Calculated properties

## Mo5S2Se6Te2 (P3m1, no. 156)
HSE results
calculated VBM–CBM gap: 0.00 eV

## CsKH4N2 (Pm, no. 6)
rMS-RPBEl results
remark: doubtful
direction-averaged hole mass mh (harmonic mean): 1.972 m₀

## YPtAu2 (I4/mmm, no. 139)
GGA-PBEsol results
bulk elastic modulus: 149 GPa

## Mg3Y6Al2In (Immm), +4.5% shear strain between [010] and [001]
LDA results
calculated VBM–CBM gap: 0.00 eV

## Zr2TiV3O2 (Imm2, no. 44)
HSE results
cell volume per atom: 13.4 Å^3/atom

## KNaTiF6 (P312, no. 149), +1% (10-10) biaxial strain
r²SCAN results
cell volume per atom: 16.6 Å^3/atom

## Sr4GeS5 (I4, no. 79), under 2 GPa pressure
GGA-PBEsol results
cell volume per atom: 24.7 Å^3/atom

## TlSnGaF6 (P3, no. 143)
TASK results
calculated minimum direct band gap: 6.147 eV

## WTiSiGe3 (Amm2)
PET-OMAD-S (machine-learned potential) results
remark: without LO-TO splitting
highest Γ-point phonon frequency: 284 cm-1

## NaAgSe (Cmme, no. 67)
GGA-PBEsol results
cell volume per atom: 26.5 Å^3/atom

## MgScGaS4 (Imma)
r²SCAN+rVV10 results
calculated minimum direct band gap: 0.785 eV

## ScTe (P4/nmm)
r²SCAN+SOC results
cell volume per atom: 25.6 Å^3/atom
expt.: ScTe (P63/mmc): volume = 24.71 Å³/atom (293 K, diffraction)